DFT results

Q: What does HSE06 give for a Zr atom occupying a Pu lattice site in fluorite-type plutonium(II) hydride (1 out of 8) (remark: not the ground state)?
A: The N(E) within ~0.4 eV of E$_{F}$ is 0.179 states/eV per atom, the spin polarization ratio near the Fermi energy is 37.61 %, the total magnetic moment per cell is 36.74 μB and the largest atomic spin magnetic moment is 4.479 μB.

Q: What does optB88-vdW give for La$_{2}$PdAs$_{2}$ [P6$_{3}$/mmc]?
A: The N(E) within ~0.4 eV of E$_{F}$ is 0.252 states/eV per atom.

Task: estimate the GGA-PBEsol result for a Pd atom occupying a Ti lattice site in NiAs-type titanium(II) selenide [P6$_{3}$/mmc] (1 out of 18).
Answer: N(E) within ~0.4 eV of E$_{F}$ 0.679 states/eV per atom

Q: What does r²SCAN+SOC give for S substituting for Se (3-fold site) in Pt4CuSe8 [R-3m] (1 in 16) (remark: doubtful: the k-mesh, or the interpolation on it, may be too coarse)?
A: The N(E) within ~0.4 eV of E$_{F}$ is 0.257 states/eV per atom.

Task: estimate the BEEF-vdW result for Mg$_{3}$PdAl [Pmmn] (remark: doubtful: it relaxed to a cell whose proportions differ from the given one's by over 8%).
Answer: N(E) within ~0.4 eV of E$_{F}$ 0.348 states/eV per atom

Q: What does r²SCAN give for a neutral Ga vacancy (site 3 of 3) in HfFe$_{6}$Ga$_{6}$ [Immm] (supercell of 26 atoms)?
A: The N(E) within ~0.4 eV of E$_{F}$ is 0.508 states/eV per atom, the spin polarization ratio near the Fermi energy is -5.80 %, the total magnetic moment per cell is 27.28 μB and the largest atomic spin magnetic moment is 2.613 μB.

Q: What does HSE06 give for neutral interstitial Pd in LaYPd$_{5}$Ga$_{2}$ [P4/mmm] (supercell of 36 atoms)?
A: The N(E) within ~0.4 eV of E$_{F}$ is 0.378 states/eV per atom.

Task: estimate the HSE06 result for a neutral Si vacancy in BaAu$_{2}$GaSi [P4/nmm] (supercell of 30 atoms).
Answer: N(E) within ~0.4 eV of E$_{F}$ 0.359 states/eV per atom

Task: estimate the GGA-PBEsol result for Ta5Pd [P-1].
Answer: N(E) within ~0.4 eV of E$_{F}$ 0.769 states/eV per atom

Task: estimate the r²SCAN+rVV10 result for Fe$_{2}$Co$_{2}$PtNi [P3m1].
Answer: N(E) within ~0.4 eV of E$_{F}$ 0.587 states/eV per atom, spin polarization ratio near the Fermi energy -57.76 % and largest atomic spin magnetic moment 3.100 μB

Q: What does GGA-PBEsol give for a Ga atom occupying a Zn lattice site in Y$_{2}$Co$_{2}$Zn [P4/mbm] (1 out of 6)?
A: The N(E) within ~0.4 eV of E$_{F}$ is 0.937 states/eV per atom, the spin polarization ratio near the Fermi energy is -1.75 %, the total magnetic moment per cell is 0.560 μB and the largest atomic spin magnetic moment is 0.340 μB.

Q: What does LDA (VWN) give for Co$_{3}$Ni$_{8}$ [C2/m]?
A: The N(E) within ~0.4 eV of E$_{F}$ is 1.325 states/eV per atom, the spin polarization ratio near the Fermi energy is -63.92 % and the largest atomic spin magnetic moment is 1.673 μB.

Q: What does optPBE-vdW give for Heusler NbCo$_{2}$Al [Fm-3m]?
A: The N(E) within ~0.4 eV of E$_{F}$ is 0.493 states/eV per atom and the largest atomic spin magnetic moment is 1.002 μB.
Experimentally, it has an ordered moment of 0.67 μB (for Co).

Q: What does rMS-RPBEl give for neutral interstitial C in K$_{2}$NbRuO$_{6}$ [Fm-3m] (supercell of 30 atoms)?
A: The N(E) within ~0.4 eV of E$_{F}$ is 0.426 states/eV per atom.

Q: What does r²SCAN give for a Gd atom occupying an Y lattice site (6-fold site) in Y$_{3}$InN$_{2}$ [P6$_{3}$/mmc] (1 out of 18)?
A: The N(E) within ~0.4 eV of E$_{F}$ is 0.342 states/eV per atom, the spin polarization ratio near the Fermi energy is -0.39 %, the total magnetic moment per cell is 7.161 μB and the largest atomic spin magnetic moment is 6.995 μB.

Task: estimate the LDA result for an O atom occupying a N lattice site in Zr$_{2}$TiMo$_{3}$N$_{6}$ [P312] (1 out of 18) (remark: doubtful: the cells may differ in a second way, such as a distortion that only some of them made, so their differences needn't come from the stated change).
Answer: N(E) within ~0.4 eV of E$_{F}$ 0.345 states/eV per atom

Task: estimate the r²SCAN result for ScV2AlO6 [R3].
Answer: N(E) within ~0.4 eV of E$_{F}$ 0.386 states/eV per atom, spin polarization ratio near the Fermi energy 100 % and largest atomic spin magnetic moment 1.676 μB

Task: estimate the GGA-PBEsol result for a neutral Mn vacancy in ScMnAsO [P4/nmm] (supercell of 32 atoms).
Answer: N(E) within ~0.4 eV of E$_{F}$ 0.391 states/eV per atom, spin polarization ratio near the Fermi energy -14.44 % and largest atomic spin magnetic moment 2.011 μB

Q: What does optPBE-vdW give for a Sn atom occupying a Ge lattice site in ScNi$_{9}$Ge$_{2}$ [P4/mmm] (1 out of 8)?
A: The N(E) within ~0.4 eV of E$_{F}$ is 0.795 states/eV per atom.

Q: What does vdW-DF-C09 give for La2InGe [Amm2]?
A: The N(E) within ~0.4 eV of E$_{F}$ is 0.896 states/eV per atom.

Q: What does HSE06 give for a neutral Zn vacancy in ZnAl [P4/nmm] (supercell of 32 atoms) (remark: doubtful)?
A: The N(E) within ~0.4 eV of E$_{F}$ is 0.313 states/eV per atom.

Task: estimate the r²SCAN+rVV10 result for O substituting for N (site 3 of 4) in HfTi5N6 [P4/mmm] (1 in 24).
Answer: N(E) within ~0.4 eV of E$_{F}$ 0.401 states/eV per atom

Q: What does r²SCAN give for a B atom occupying a N lattice site (site 3 of 3) in Hf$_{3}$Zr$_{2}$TiN$_{6}$ [P-3m1] (1 out of 24)?
A: The N(E) within ~0.4 eV of E$_{F}$ is 0.314 states/eV per atom.

Q: What does HSE06 give for a neutral Cr vacancy (6-fold site) in CuCr$_{5}$Se$_{8}$ [I-4m2] (supercell of 28 atoms)?
A: The N(E) within ~0.4 eV of E$_{F}$ is 0.164 states/eV per atom, the spin polarization ratio near the Fermi energy is 82.62 %, the total magnetic moment per cell is 24 μB and the largest atomic spin magnetic moment is 3.277 μB.

Q: What does GGA-PBEsol give for Pt (platinum) [I4/mmm]?
A: The N(E) within ~0.4 eV of E$_{F}$ is 1.056 states/eV per atom.

Q: What does r²SCAN+D3(BJ)-ATM give for a neutral Se antisite on the S site (site 2 of 5) in TaW$_{3}$S$_{5}$Se$_{3}$ [P1] (supercell of 24 atoms)?
A: The N(E) within ~0.4 eV of E$_{F}$ is 0.209 states/eV per atom.

Task: estimate the r²SCAN+rVV10 result for a neutral Co vacancy (14-fold site) in Ti$_{4}$Co$_{3}$Pd [R-3m] (supercell of 32 atoms) (remark: doubtful).
Answer: N(E) within ~0.4 eV of E$_{F}$ 0.819 states/eV per atom, spin polarization ratio near the Fermi energy 20.14 %, total magnetic moment per cell 9.28 μB and largest atomic spin magnetic moment 1.520 μB

Q: What does HSE06 give for a neutral Ag vacancy in NiAgCu6 [Pm] (32-atom cell)?
A: The N(E) within ~0.4 eV of E$_{F}$ is 0.278 states/eV per atom.

Task: estimate the HSE12 result for TaW$_{7}$ [P-4m2].
Answer: N(E) within ~0.4 eV of E$_{F}$ 0.381 states/eV per atom

Q: What does GGA-PBEsol give for a N atom occupying an O lattice site (site 2 of 3) in BaSrRhO$_{3}$ [C2/m] (1 out of 18)?
A: The N(E) within ~0.4 eV of E$_{F}$ is 0.495 states/eV per atom.

Q: What does GGA-PBEsol give for a Zr atom occupying a vanadium lattice site in Cr3Si-type V$_{3}$Pt (1 out of 24)?
A: The N(E) within ~0.4 eV of E$_{F}$ is 1.204 states/eV per atom.

Q: What does vdW-DF-cx give for PtNi$_{3}$Si$_{4}$ [P2$_{1}$/m]?
A: The N(E) within ~0.4 eV of E$_{F}$ is 0.288 states/eV per atom.